Calculated properties

## PbZn₃Se₃Te (R3m)
DFT-PBEsol results
volume per atom: 27.1 Å3/atom

## BaSiS₃ (C2/m)
r²SCANh results
volume per atom: 25.4 Å3/atom

## YCoGa₂ (Cmcm)
SG4 results
volume per atom: 16.7 Å3/atom

## CSi₃Ge₄ (P3m1)
r²SCAN+SOC results
volume per atom: 19.0 Å3/atom

## ordered Cd₀.₂₅Zn₀.₇₅Se (R3m), (112̄0) plane strained biaxially by -2.4%
DFT-r2SCAN results
volume per atom: 23.5 Å3/atom

## RbPbTlBr6 (P312), +1.5% biaxial strain in the (11-20) plane
PBEsol+D3 results
remark: doubtful: it relaxed to a cell whose proportions differ from the given one's by over 8%
volume per atom: 36.0 Å3/atom

## magnesium carbodiimide (R3̄m), pressure: 4 GPa
DFT-PBEsol results
volume per atom: 10.4 Å3/atom

## β-WB (Cmcm), -0.5% uniaxial strain along [001]
PET-MAD-S 1.6 (machine-learned potential) results
volume per atom: 10.3 Å3/atom
lab value: unstrained WB (I41/amd): volume 10.27 Å³/atom (diffraction)

## Cs₃Au₂I (Immm), -3% axial strain in the [001] direction
PET-OMat-S (machine-learned potential) results
volume per atom: 54.2 Å3/atom

## ScRhH₆ (R3̄m)
DFT (LDA) results
volume per atom: 6.8 Å3/atom

## Ta₅VC₆ (P3̄m1)
PET-OMat-S (machine-learned potential) results
volume per atom: 10.9 Å3/atom

## lithium indate (I4̄2d)
r²SCAN+D3(BJ) results
volume per atom: 12.6 Å3/atom